wurtzite MgO in P6₃mc, No. 186, under uniaxial strain of -2.4% in the [11̄00] direction, other dimensions fixed by PBE0@PBE → calculated minimum direct band gap 5.984 eV; vs observed: unstrained MgO (Fm-3m): band gap = 7.7 eV (approximate)
RuCoIrPtSi₈ in Pmm2, No. 25, +1.2% isotropic strain within the (001) plane by DFT-PBEsol → mean density of states in a window of roughly ±0.4 eV centred on E_F 0.312 states/eV per atom
BaCl₂ in P3̄m1, No. 164 by PBE+D3(BJ) → volume per atom 34.9 Å^3/atom; vs observed: BaCl2 (Fm-3m): volume = 32.95 Å³/atom (diffraction)
GaInBN₃ in P3m1, No. 156 by SevenNet-l3i5 (machine-learned potential) (remark: without LO-TO splitting) → highest-frequency Γ mode without LO–TO splitting 1130 cm⁻¹
Cu₃Zn₂Al₅ in Cm, No. 8, [001] axis strained uniaxially by +2.4% by DFT (LDA) → mean density of states in a window of roughly ±0.2 eV centred on E_F 0.274 states/eV per atom, strain energy E_s 2.288 meV per atom, uniaxial stress σ (positive in tension) 2.030 GPa
Li₆TiCr₂F₁₈ in P3̄m1, No. 164 by PBE+U → net magnetic moment μ 0.15 Bohr magnetons per atom
ordered Ta₀.₂₅Nb₀.₇₅N in R3̄m, No. 166, external pressure of 7.5 GPa by DFT-r2SCAN → volume per atom 10.5 Å^3/atom
Mg2GeSiO6 in R3 by DFT-PBE → formation energy per atom -2.38 eV/atom
RhCoAl₂ in Fm3̄m, No. 225 by SevenNet-0 (machine-learned potential) → formation energy per atom -0.86 eV/atom
Al₇Ga₂P₃As₆ in Cm, No. 8, [100] axis strained uniaxially by -4.5% by DFT-PBEsol → electron effective mass 0.34 m₀
FeNbSe₄ in P6̄m2, No. 187, under uniaxial strain of +1.5% in the [112̄0] direction, other dimensions fixed by rev-vdW-DF2 → mean density of states in a window of roughly ±0.2 eV centred on E_F 0.736 states/eV per atom, spin polarization near E_F -16.45 %, largest atomic spin magnetic moment 1.605 Bohr magnetons, strain energy E_s 1.700 meV per atom, uniaxial stress σ (positive in tension) 1.883 GPa
Al2PAs in P3m1, +1.5% biaxial strain in the (0001) plane by MACE-MPA-0+D3(BJ) (machine-learned potential) → strain energy E_s 5.387 meV per atom, mean biaxial stress (tension positive) 2.655 GPa
WCrS₂Se₂ in P3m1, No. 156 by GW (G0W0@PBEsol) → calculated bandgap 0.78 eV
ordered In₀.₂₅Ga₀.₇₅Sb in P3m1, No. 156 by MACE-MPA-0 (machine-learned potential) → c44 21.01 GPa
CoGe in R3̄m, No. 166 by rSCAN → mean density of states in a window of roughly ±0.2 eV centred on E_F 0.736 states/eV per atom, mean carrier speed at the Fermi energy 3.778 10⁵ m/s, spin polarization near E_F -23.13 %, largest atomic spin magnetic moment 0.613 Bohr magnetons
GeTi3O8 in C2/m by DFT-PBE → volume per atom 10.5 Å^3/atom